Calculated properties

DFT-r2SCAN gives trigonal ordered In0.5Al0.5N (P3m1) (uniaxial strain ε = -1.5% along [0001]) a calculated direct band gap of 1.501 eV. Experiment gives In0.5Al0.5N (alloy, wurtzite, P63mc) an optical gap of 2.56 eV (film, sputtered on sapphire, degenerate n-type 10^20-10^21 cm-3, Burstein-Moss shifted).
DFT-HSE06 predicts that rhombohedral LaScY2O6 (R3) (in the unit cell of LaScBi2O6) has a calculated direct band gap of 5.417 eV.
HSE06@PBE predicts that trigonal yttrium fluoride (P-3m1) (external pressure of 12 GPa) has a calculated direct band gap of 10.22 eV.
DFT-PBE predicts that orthorhombic LaZrNO2 (Pmma) has a calculated direct band gap of 1.419 eV. When LaZrNO2 (Pnma) is measured, the band gap is 2.8 eV.